Computed values

[optB86b-vdW] FeAl (1 1 0) (space group Pm-3m), 6.1 Å thick film: computed band gap = 0.00 eV; vs observed: bulk FeAl (Pm-3m): band gap 0 eV (metallic, no gap)
[HSE06@PBE] In3AlP3Sb (space group Aem2): computed band gap = 0.93 eV
[HSEsol] half-Heusler YNiSb: computed band gap = 0.43 eV
[PBEsol] Al5InP6 (0 1 0) (space group Cm), 5.9 Å thick film: computed band gap = 0.45 eV
[PBEsol] PtNiGeSi (space group Pmc21), (010) surface, 18.0 Å film: computed band gap = 0.00 eV
[PBEsol] In4GaAs5 (1 0 0) (space group Imm2), 6.5 Å thick film: computed band gap = 0.52 eV; vs observed: In0.8Ga0.2As (alloy, zinc blende, F-43m): band gap 0.51 eV (film, 300 K, photoluminescence)
[HSE06@PBE] Cs2AgBiI4Br2 (space group I4/mmm): computed band gap = 1.47 eV
[PW91] VS2 (space group P-3m1), isolated sheet, 3 layers thick: computed band gap = 0.00 eV